Measurements on unstrained ZrAs (P63/mmc) find a volume of 20.16 Å³/atom (diffraction). Within r2SCAN meta-GGA, TiP-type ZrAs (+1.2% biaxial strain in the (0001) plane) is found to have a V/N of 21 Å3/atom.
In experiments on unstrained Li2Se (Fm-3m), the volume is 18.05 Å³/atom (diffraction). Within PET-OMAD-S (machine-learned potential), antifluorite Li2Se (-1.6% uniaxial strain along [001]) is found to have a V/N of 17 Å3/atom.
L12 Al3Sc (at 10 GPa) was studied in DFT (PBE), where its V/N equals 16 Å3/atom.
Within DFT (PBEsol), monoclinic AlGa2P2As [Cm] is found to have a V/N of 21 Å3/atom.
InGaSbP3 [P3m1] was studied in PET-OMAD-S (machine-learned potential), where its V/N equals 24 Å3/atom.
When unstrained TiSi2 (Fddd) is measured, the volume is 14.14 Å³/atom (diffraction). Within DFT (PBEsol), C54-TiSi2 (-1.5% uniaxial strain along [010]) is found to have a V/N of 14 Å3/atom.
In the lab, PtRb2C2 (P-3m1) shows a volume of 26.08 Å³/atom (diffraction). trigonal PtRb2C2 [P-3m1] was studied in SevenNet-l3i5+D3(BJ) (machine-learned potential), where its V/N equals 26 Å3/atom.
In experiments on HgS (F-43m), the volume is 25.05 Å³/atom (diffraction). Within DFT (PBEsol), β-HgS [F-43m] is found to have a V/N of 26 Å3/atom.